Computed values

FeCo2Al3 (space group I4/mmm), I4/mmm ordered phase, 67% dissimilar pairs; EAM (force field); volume per atom: 13 A^3/atom
YAl (space group Cmcm); LDA (VWN); density of states N(E) averaged over approximately EF ± 0.2 eV: 1.197 states/eV per atom; average electron speed at the Fermi level: 2.674 10⁵ m/s
PbHfSe3 (space group Pm-3m); DFT (PBEsol); Hill-averaged shear modulus GH: 24.92 GPa; aggregate Young's modulus Y (VRH): 67.00 GPa; elastic stiffness c11: 128.0 GPa; elastic stiffness c12: 43.63 GPa; elastic stiffness c44: 17.26 GPa; Poisson's ratio (Hill): 0.344
Co3Al4 (space group I4/mmm), -0.75% biaxial strain in the (001) plane; DFT (PBEsol); volume per atom: 12 A^3/atom
cubic CsPbBr3 (space group Pm-3m); PBEsol+D3; volume per atom: 39 A^3/atom; vs measured: volume 40.45 Å³/atom (diffraction)
ScKS2O8 (space group C2/m); r2SCAN meta-GGA; volume per atom: 15 A^3/atom
Sb4N6Se (space group Pnnm); r2SCAN meta-GGA; bulk elastic modulus: 33 GPa
Ti2TaMn3 (space group P4/mmm); DFT (PBEsol); E_f: -0.3 eV/atom
Rb2PbCl4 (space group C2/m); N12 (remark: doubtful: it relaxed to a cell whose proportions differ from the given one's by over 8%); E_f: -1.6 eV/atom
Fe3Si (space group Fm-3m); r2SCAN meta-GGA; magnetization M: 1.6 μB/atom; vs measured: saturation moment per atom 1.2 μB (saturation magnetization)
SrMoO4 (space group C2/c), cell parameters taken from HgMoO4; vdW-DF; hole effective mass (harmonic mean over directions): 1.758 m0
V2W5 (space group C2/m); MACE-MPA-0 (machine-learned potential); lowest optical-branch frequency at the BZ center (negative for an imaginary mode): 113.7 cm^-1